Calculated properties

wurtzite cadmium oxide [P6$_{3}$mc, No. 186] | r²SCAN+D3(BJ) (remark: doubtful: the gap is so narrow that the bands may be crossed or inverted) | computed energy gap: 0.1 eV; vs experimental value: CdO (Fm-3m): optical gap = 2.3 eV (undoped)
Ge$_{3}$Si$_{7}$ [Cm, No. 8] | PBE | minimum first-shell distance around Ge: 2.423 Å | largest Ge–ligand distance in the first coordination shell: 2.459 Å
B82 Ni$_{2}$In | revPBE (remark: doubtful) | density of states within about 0.2 eV of the Fermi energy: 0.615 states/eV per atom
MgPbO$_{2}$ [P4/nmm, No. 129], ε_[001] = -0.8%, uniaxial | PET-OMAD-S (machine-learned potential) | E$_{strain}$: 0.156 meV atom⁻¹ | applied uniaxial stress (σ > 0 for tension): -0.307 GPa
Cs2RbInF6 [Fm-3m], -4.5% uniaxial strain along [111] | PBEsol | E$_{strain}$: 2.928 meV atom⁻¹ | applied uniaxial stress (σ > 0 for tension): -1.090 GPa
W$_{2}$Se$_{3}$Te [P3m1, No. 156], +1% (0001) biaxial strain | PET-OMat-S+D3(BJ) (machine-learned potential) | average volume per atom: 21 Å3/atom
V2InCsO7 [P2/c] | r2SCAN | net spin moment: 0.0 μB/atom
TiVO$_{4}$ [P2, No. 3] | PBE | minimum distance from V to any other atom: 1.767 Å
theta-Al2O3 [C2/m], +4.5% shear strain between [010] and [100] | PBEsol | computed energy gap: 4.7 eV; vs experimental value: unstrained Al2O3 (θ, C2/m): band gap = 7.4 eV
SrZrPd$_{2}$Bi$_{2}$ [R3m, No. 160], ε_[1$\bar{1}$00] = -0.5%, uniaxial | PBEsol | average volume per atom: 25 Å3/atom
In$_{3}$Al$_{2}$As$_{4}$P [R3m, No. 160] | PBE (remark: doubtful: the gap is so narrow that the bands may be inverted) | electron band mass: 0.03 m_0
Bi$_{2}$TeSe [P3m1, No. 156] | optB88-vdW | average volume per atom: 34 Å3/atom
fluorite-type barium chloride, ε_[001] = +1.5%, uniaxial | GLLB-SC (remark: doubtful) | electron band mass: 0.90 m_0
WNbCo$_{6}$ [P4/mmm, No. 123], +3.6% (001) biaxial strain | revTPSS | density of states within about 0.2 eV of the Fermi energy: 0.989 states/eV per atom
ZrCoBi [F$\bar{4}$3m, No. 216], ε_[110] = +1.5%, uniaxial | PBEsol | ρ$_{calc}$: 10.24 g/cm3 | avg. NN distance r$_{NN}$: 2.646 Å | minimum first-shell distance around Bi: 2.654 Å | largest Bi–ligand distance in the first coordination shell: 2.675 Å | average strain perpendicular to the loading direction: -0.431 %
Fe$_{2}$Ni$_{3}$Ag$_{3}$ [P4mm, No. 99] | PBE | computed energy gap: 0.0 eV
scrutinyite-type tin dioxide | PBEsol | average volume per atom: 12 Å3/atom; vs experimental value: SnO2 (P42/mnm): volume = 11.92 Å³/atom (diffraction)
HfTiB$_{4}$ [P6/mmm, No. 191], ε_[0001] = +3.6%, uniaxial | r2SCAN | average volume per atom: 9 Å3/atom
Mg$_{3}$S$_{2}$Se [Cm, No. 8] | vdW-DF2 (remark: doubtful) | hole effective mass (harmonic mean over directions): 0.787 m_0
SnGeSiS$_{6}$ [Cc, No. 9], -3% (001) biaxial strain | PBE | E$_{strain}$: 5.323 meV atom⁻¹ | mean in-plane stress σ$_{∥}$ (positive = tensile): -1.047 GPa
Al$_{5}$BP$_{6}$ [Cm, No. 8], same cell size and shape as Ga$_{5}$BP$_{6}$ | HSE06@PBE | computed E$_{g}$^dir: 2.218 eV
boron phosphide, freestanding sheet | RPBE | IP: 5.1 eV
cubic double perovskite Sr$_{2}$CrMoO$_{6}$ | PBEsol | average volume per atom: 12 Å3/atom
KNbSe$_{3}$ [R3m, No. 160] | PBEsol (remark: without LO-TO splitting) | highest optical phonon frequency at Γ: 243 cm-1
thallium arsenic selenide [R3m, No. 160] | PBEsol | average volume per atom: 28 Å3/atom; vs experimental value: volume = 28.50 Å³/atom (diffraction)
Gd$_{3}$AlGe [Pm$\bar{3}$m, No. 221] | revPBE (remark: doubtful) | density of states within about 0.2 eV of the Fermi energy: 0.856 states/eV per atom | spin polarization P close to the Fermi level: -49.19 %
FeSbAs [Pmn2$_{1}$, No. 31], +0.5% (001) biaxial strain | PBE | cell parameter a: 3.062 Å | cell parameter along the b axis: 5.589 Å | unit cell dimension c: 6.256 Å | ρ$_{calc}$: 7.834 g/cm3 | avg. NN distance r$_{NN}$: 2.439 Å | minimum first-shell distance around Fe: 2.382 Å
Y$_{2}$ScInN$_{4}$ [P2/m, No. 10] | PBEsol | hole effective mass (harmonic mean over directions): 0.396 m_0 | VRH shear modulus G: 110.6 GPa | Hill Young's modulus E$_{H}$: 275.3 GPa | polycrystalline Poisson's ratio ν (Hill average): 0.245 | isotropic aggregate V$_{P}$: 7.241 km s⁻¹
Y$_{2}$InGaO$_{6}$ [P$\bar{6}$m2, No. 187], pressure: 6 GPa | mBJ | computed E$_{g}$^dir: 4.761 eV
SbY$_{3}$O$_{6}$ [R3, No. 146] | PBE | computed E$_{g}$^dir: 3.093 eV
Cs2Pt3S2Se2 [Fmm2], +1% biaxial strain in the (001) plane | PET-OMAD-S+D3(BJ) (machine-learned potential) | E$_{strain}$: 1.445 meV atom⁻¹ | mean in-plane stress σ$_{∥}$ (positive = tensile): 0.854 GPa
GeSiO$_{3}$ [Amm2, No. 38] | PBE | average volume per atom: 12 Å3/atom